Simulation summary

HSEsol predicts that α-KB₃H₈ has a calculated largest spacing between adjacent energy levels near the Fermi level of 7.070 eV and a calculated E_LUMO − E_HOMO of 7.070 eV.
DFT-r2SCAN gives a (001)-oriented slab of RhPt₂ (approximately 12 Å thick, with Ir on the outermost Pt sites) an electronic DOS in a window of about ±0.2 eV centered on the Fermi energy of 1.750 states/eV per atom.
r²SCAN+D3(BJ)-ATM gives a neutral selenium monovacancy (V_Se) (site 5 of 5) in Hf₃Sn₂Se₅Te₅ (space group P1, no. 1) (30-atom supercell, referenced to the pure elements) (remark: doubtful: it includes the strain energy of another functional's geometry) a formation enthalpy of 3.59 eV.
DFT-PBEsol predicts that a neutral Al vacancy (6-fold site) in Sr5Al5Sn (space group P-6m2) (44-atom cell, from the pure elements) has a formation enthalpy of 1.64 eV.
vdW-DF2 predicts that a neutral Cu vacancy (site 1 of 2) in Cu3VS4 (space group I-42m) (32-atom cell, from the pure elements) (remark: doubtful: it includes the strain energy of another functional's geometry) has a formation enthalpy of 0.10 eV.
HISS predicts that Ge2HfTiO6 (space group R3m) has a calculated minimum vertical band gap of 4.232 eV.
DFT-HSE06 gives sulfur at the nitrogen position (S_N) (site 2 of 3) in In₄N₃P (space group Pm, no. 6) (1 out of 12) a substitution energy of -1.02 eV.
DFT (LDA) gives the (010) surface plane of Sr₂CuGe₂ (space group C2/m, no. 12) (t_film = 8.7 Å) a work function Φ of 3.10 eV.
DFT (LDA) gives the (100) surface plane of Np₂Pt₂In (space group P4/mbm, no. 127) (t_film = 7.6 Å) (remark: not the ground state; doubtful: it includes the strain energy of another functional's geometry) an E_surf of 1.79 J/m^2.
DFT-r2SCAN gives a neutral selenium monovacancy (V_Se) (site 1 of 4) in ordered ZnS₀.₅Se₀.₅ (space group Cm, no. 8) (periodic cell with 32 atoms) a calculated largest spacing between adjacent energy levels near the Fermi level of 2.030 eV and a calculated E_LUMO − E_HOMO of 2.030 eV.
PET-OMat-S (machine-learned potential) gives La2Pt2SiGe3 (space group Amm2) an average volume per atom of 21.1 Å3/atom.
r²SCAN-L predicts that a neutral tantalum monovacancy (V_Ta) (next to 6 Mo and 8 Ta) in Ta₃Mo₂ (space group R-3m, no. 166) (periodic cell with 35 atoms) has an electronic DOS in a window of about ±0.4 eV centered on the Fermi energy of 0.869 states/eV per atom.
DFT-PBEsol predicts that Cs₂LiAgBr₃Cl (space group P4mm, no. 99) (remark: doubtful: the cell and its end members may not have kept one structure) has an energy of mixing ΔE_mix (reference states: Cs₂LiAgBr₄ and Cs₂LiAgCl₄, both in space group P4mm) of 0.602 meV atom⁻¹.
r²SCAN+D4 predicts that the (10-10) surface plane of Cd₂HgO₃ (space group R-3m, no. 166) (t_film = 4.9 Å) has a work function Φ of 5.00 eV.
DFT-r2SCAN predicts that the (10-10) surface of TaMnGe (space group P-62m) (22.2 Å film) has a magnetization M of 0.97 μB/atom.
DFT (LDA) predicts that rock-salt PbSe has a calculated largest spacing between adjacent energy levels near the Fermi level of 0.369 eV and a calculated E_LUMO − E_HOMO of 0.369 eV. In the lab, PbSe (Fm-3m) shows a band gap of 0.26 eV (295 K, optical absorption edge).
DFT-r2SCAN gives platinum at the iridium position (Pt_Ir) (4-fold site) in La₃Ir₄P₄ (space group Immm, no. 71) (1 out of 12) a unit-cell edge length a of 4.113 Å, a lattice parameter b of 4.116 Å, a c lattice constant of 24.42 Å, a mean distance between the dopant and its 4 nearest neighbours of 2.554 Å and a change in average atomic volume of 0.385 %.
DFT-r2SCAN gives BaSr2Ag3O6 (space group C2/m) a mean separation ⟨d⟩ between strontium and its 8 closest neighbors of 2.712 Å and a mean separation ⟨d⟩ between barium and its 8 closest neighbors of 2.778 Å.
DD-r²SCANH predicts that ordered Hg₀.₂₅Zn₀.₇₅S (space group Pmn2₁, no. 31) has a calculated largest spacing between adjacent energy levels near the Fermi level of 2.807 eV and a calculated E_LUMO − E_HOMO of 2.807 eV.
DFT-PBEsol gives the (101) surface of RhSn2 (space group I4/mcm) (8.5 Å film) an E_surf of 0.98 J/m^2.
DFT-PBEsol gives the (100) surface of SrCaGe (space group P4/nmm) (22.0 Å film) an electron affinity of 2.64 eV.
HISS predicts that S substituting for Se in Pd5ZnSe (space group P4/mmm) (1 in 4) has an electronic DOS in a window of about ±0.4 eV centered on the Fermi energy of 0.206 states/eV per atom.
DFT-r2SCAN gives Sr₃Pd₂Sn₃ (space group C2/m, no. 12) a heat of formation of -0.75 eV per atom.
DFT-PBEsol predicts that BaMgZn₂ (space group R-3m, no. 166) has a C33 of 47.15 GPa, a C44 of 5.13 GPa and a Poisson's ratio from the Hill-averaged bulk and shear moduli of 0.340.
r²SCAN-L predicts that SrAu₅Zn (space group I-4m2, no. 119) (remark: doubtful: it includes the strain energy of another functional's geometry) has a heat of formation of -0.42 eV per atom.
DFT-r2SCAN gives MgCoB (space group P4/nmm, no. 129) a heat of formation of -0.17 eV per atom.
DFT-HSE06 gives Mo substituting for Fe (next to 3 Fe and 5 Si) in Fe11Si5 (space group Pm-3m) (1 in 22) a maximum local spin moment of 3.126 μB.
r²SCAN+D3(BJ)-ATM gives the (11-20) surface plane of V₄ZnC₂S (space group P-6m2, no. 187) (t_film = 4.5 Å) an E_surf of 2.53 J/m^2.
HSE12 gives the (001) surface plane of Pd₈AuZn₂ (space group C2/m, no. 12) (t_film = 5.9 Å) a work function Φ of 4.69 eV.
DFT-r2SCAN gives Mo₄Co₃ (space group P6/mmm, no. 191) a unit-cell edge length a of 4.728 Å and a c lattice constant of 4.739 Å.
r²SCAN+D3(BJ) predicts that fluorine at the chlorine position (F_Cl) in ZrI₂Cl (space group Amm2, no. 38) (12.5% F doping) has a unit-cell edge length a of 6.367 Å, a lattice parameter b of 12.42 Å, a c lattice constant of 7.355 Å, a mean distance between the dopant and its 2 nearest neighbours of 2.151 Å and a change in average atomic volume of 0.354 %.
DFT-HSE06 predicts that a (110)-oriented slab of YSc₂Ni₃ (thickness ≈ 9 Å) has an electronic DOS in a window of about ±0.2 eV centered on the Fermi energy of 0.468 states/eV per atom.